Q: What does rev-vdW-DF2 give for GeZnSSe (space group P-6m2, No. 187)?
A: The volume is 26.3 Å³/atom.

Q: What does PET-OMAD-S (machine-learned potential) give for NaHZnSiO4 (space group P2_12_12_1, No. 19)?
A: The volume is 11.6 Å³/atom.

Q: What does PBE give for RuMoN2 (space group P-3m1, No. 164)?
A: The volume is 10.0 Å³/atom.

Q: What does PBE+D3 give for tetragonal lanthanum oxide fluoride (under uniaxial strain of -2.4% in the [110] direction)?
A: The volume is 16.0 Å³/atom.
As measured, unstrained LaOF (P4/nmm) has a volume of 16.32 Å³/atom (diffraction).